ZrZn$_{2}$ (space group No. 194) was studied in r²SCAN, where its cell volume per atom equals 17.1 Å³ per atom. Experimentally, ZrZn2 (Fd-3m) has a volume of 16.86 Å³/atom (diffraction).
SrPt$_{3}$Ge$_{2}$ (space group No. 191) was studied in r²SCAN, where its cell volume per atom equals 18.7 Å³ per atom.
Cs3Fe2F9 (space group P63/mmc) was studied in r2SCAN+U, where its cell volume per atom equals 19.8 Å³ per atom. When it is measured, the volume is 18.45 Å³/atom (diffraction).
RbNiO$_{2}$ (space group No. 63) was studied in r2SCAN+rVV10, where its cell volume per atom equals 18.8 Å³ per atom.
Within r²SCAN, NdMnCoSiC (space group No. 12) is found to have a cell volume per atom of 14.6 Å³ per atom.
HfBBi (space group No. 164) was studied in r2SCAN+D4, where its cell volume per atom equals 19.0 Å³ per atom.
CsLuSe2 (space group P63/mmc) was studied in PBE, where its cell volume per atom equals 31.7 Å³ per atom.
ThIr2Si2 (space group I4/mmm) was studied in r²SCAN, where its cell volume per atom equals 17.1 Å³ per atom.
Li$_{2}$CuN (space group No. 57) was studied in HSE06, where its cell volume per atom equals 11.1 Å³ per atom.
Ce$_{3}$Si$_{2}$ (space group No. 127) was studied in r²SCAN, where its cell volume per atom equals 25.8 Å³ per atom.
Ba2NiMnO6 (space group Fm-3m) was studied in r2SCAN+U, where its cell volume per atom equals 12.5 Å³ per atom.
Within r2SCAN+D4, CdThBr$_{6}$ (space group No. 148) is found to have a cell volume per atom of 33.0 Å³ per atom.